## Mn$_{3}$Si in Fm$\bar{3}$m, #225, under uniaxial strain of +0.5% in the [111] direction
LDA results
mean atomic volume: 10.4 Å³/atom
lab value: unstrained Mn3Si (Fm-3m): volume = 11.67 Å³/atom (diffraction)

## Na$_{2}$LiCu$_{3}$Ge$_{6}$ in R32, #155
WC results
theoretical band gap: 0.00 eV

## ZrNiAuSi$_{2}$ in I$\bar{4}$m2, #119
r2SCAN results
formation energy per atom: -0.55 eV atom⁻¹

## Fe4PtNi in P6/mmm, +1% biaxial strain in the (0001) plane
PET-OMat-S (machine-learned potential) results
mean atomic volume: 11.4 Å³/atom

## chalcopyrite CuBSe$_{2}$, -4.5% biaxial strain in (001), no Poisson relaxation
SOGGA11 results
strong optical absorption onset E$_{onset}$ at 10 μm⁻¹: 2.556 eV
reflectance at 589 nm: 34.57 %
RI at 589 nm: 3.851
Im(ñ) at 589 nm: 0.095
RI at 193 nm: 2.849
Im(ñ) at 193 nm: 1.903

## HfPtCuIn in F$\bar{4}$3m, #216
LDA results
formation energy per atom: -0.60 eV atom⁻¹

## Al$_{2}$PAs in P$\bar{4}$m2, #115, in the Ga$_{2}$PAs lattice
GW (G0W0@PBE) results
theoretical smallest direct gap: 2.090 eV

## In$_{2}$TeSe in P6$_{3}$mc, #186
r²SCAN+D3(BJ) results
orientationally averaged effective hole mass (harmonic average): 0.184 m0

## Cu$_{9}$Zn$_{2}$ in C2/m, #12
PBEsol results
formation energy per atom: -0.05 eV atom⁻¹

## SnHfMoS6 in P3m1, at 4 GPa
r²SCAN+rVV10 results
lattice parameter a: 3.478 Å
cell parameter along the c axis: 16.62 Å
mass per unit volume: 5.582 g/cm^3
nearest-neighbor distance averaged over all atoms: 2.489 Å
shortest Hf–neighbor distance in the first coordination shell: 2.500 Å
longest Hf–neighbour distance in the first coordination sphere: 2.502 Å

## FeSnAl in I4mm, #107
r2SCAN results
formation energy per atom: 0.18 eV atom⁻¹

## MoBO4 in I-4, on the lattice of CrBO4
PBEsol results
reflectance at 589 nm: 13.99 %
RI at 589 nm: 2.115
Im(ñ) at 589 nm: 0.366
RI at 193 nm: 2.157
Im(ñ) at 193 nm: 1.599

## Ba$_{2}$Sr$_{2}$Se$_{3}$Te in I4/mmm, #139, under an applied pressure of 4 GPa
TM results
orientationally averaged effective hole mass (harmonic average): 0.409 m0

## Ta$_{3}$Co$_{5}$ in Cmmm, #65, under an applied pressure of 4 GPa
HSE06 results
electronic density of states near the Fermi level (within about 0.2 eV): 0.338 states/eV per atom

## NbV5 in Cmmm
BEEF-vdW results
mean atomic volume: 14.3 Å³/atom

## Fe$_{3}$Pd$_{3}$Co$_{2}$ in Pmmm, #47
SevenNet-0 (machine-learned potential) results
remark: doubtful: it relaxed to a cell whose proportions differ from the given one's by over 8%
formation energy per atom: 0.04 eV atom⁻¹

## Pd$_{3}$Cu$_{2}$ in R$\bar{3}$m, #166
PBEsol results
mass per unit volume: 11.06 g/cm^3
nearest-neighbor distance averaged over all atoms: 2.570 Å
lattice parameter a: 2.687 Å
cell parameter along the c axis: 32.16 Å
Pd-site bond length averaged over the 12 nearest neighbours: 2.703 Å

## SrCaY4O8 in Amm2, biaxially strained by -2.4% in the (001) plane
PBEsol results
strain energy: 13.09 meV/atom
average in-plane stress (σ$_{xx}$ + σ$_{yy}$)/2 (tensile > 0): -6.125 GPa

## Pb$_{2}$Sn$_{2}$Se$_{3}$Te in Amm2, #38
HSE06 results
remark: doubtful: it includes the strain energy of another functional's geometry
formation energy per atom: -0.45 eV atom⁻¹

## Sc$_{4}$Fe$_{7}$P$_{2}$ in Pbam, #55
PBE results
lattice parameter a: 6.615 Å
length of lattice vector b: 16.31 Å
cell parameter along the c axis: 3.407 Å

## Pb$_{2}$SeTe in P4/mmm, #123
GFN1-xTB (tight binding) results
mean atomic volume: 28.3 Å³/atom

## Sc$_{4}$P$_{3}$S in Cmmm, #65, +1.6% biaxial strain in (100), no Poisson relaxation
PBEsol results
electronic density of states near the Fermi level (within about 0.2 eV): 0.222 states/eV per atom
strain energy: 6.789 meV/atom
average in-plane stress (σ$_{xx}$ + σ$_{yy}$)/2 (tensile > 0): 3.800 GPa

## BeCu2GeS4 in I-4, -1.5% biaxial strain in the (001) plane, other dimensions held
r2SCAN results
median photon energy hν for optical transitions: 5.630 eV
strain energy: 5.399 meV/atom
average in-plane stress (σ$_{xx}$ + σ$_{yy}$)/2 (tensile > 0): -3.174 GPa

## Mn3Fe3Pt2Ni4 in P2/m
SevenNet-l3i5 (machine-learned potential) results
remark: doubtful: it relaxed to a cell whose proportions differ from the given one's by over 8%
B$_{0}$: 235 GPa